Computed values

AgGaP2Se6 (space group P-31c, trigonal) | r2SCAN | magnetization M: 0.00 μB per atom
Li2Se (space group P63mc, hexagonal) | HSE06 | computed minimum vertical gap between the valence and conduction bands: 4.09 eV
PdF2 (space group R-3m) | r2SCAN | maximum local magnetic moment: 1.40 μ_B | net magnetization: 0.62 T | abs((N_↑ − N_↓)/(N_↑ + N_↓)) at E_F: 100 % | energy change from FM to the most stable non-FM ordering: 11 meV per magnetic atom
zabuyelite (Li2CO3) | r2SCAN+rVV10 | K_0: 61 GPa; vs observed: bulk modulus 31.5 GPa (powder, high-pressure neutron diffraction)